formula, space group, case, measured, method, remark, average volume per atom [A^3/atom]
RuIr₃, Pm3̄m, -, -, HSE, -, 13.8
TaWIr₆, P4/mmm, -, -, PET-OMat-S (machine-learned potential), -, 14.9
FeGe₃Se₂Te₂, Cm, -, -, HSE, not the ground state; doubtful: it relaxed to a cell whose proportions differ from the given one's by over 8%, 24.8
ordered In₀.₂Al₀.₂Ga₀.₆P₀.₂As₀.₈, Cm, -, -, GFN1-xTB (tight binding), -, 23.4
PbSnS2, Cm, -, -, rVV10, -, 27.3
Ca₈LiPd₃, P422, -, -, r2SCAN+D3(BJ)-ATM, -, 28.5
SrYAl₄, I4̄m2, -, -, HSE, -, 24.8
CsTe, Pbam, -, -, DFT-LDA, -, 39.9
RbKPdCl4, Pmmm, -, -, HSE, -, 32.2
IrAgTe4, P2/m, at 1 GPa, -, r2SCAN+SOC, -, 26.7
Y2Sc2Se3S, Pm, -, -, GGA-PBEsol, -, 20.8
AlRhPdZn, F4̄3m, -, -, HSE, -, 13.6
Mo2Cr3Fe, R-3m, +3% uniaxial strain along [11-20], -, OFR2, -, 12.5
Cs₂CaCl₄, I4/mmm, -, -, r²SCAN, -, 35.8
Ni₄Au, R3̄m, at p = 2 GPa, -, GGA-PBEsol, -, 11.9
LaScO3, P-6m2, -, LaScO3 (Pnma): volume 13.31 Å³/atom (diffraction), GGA-PBEsol, -, 18.3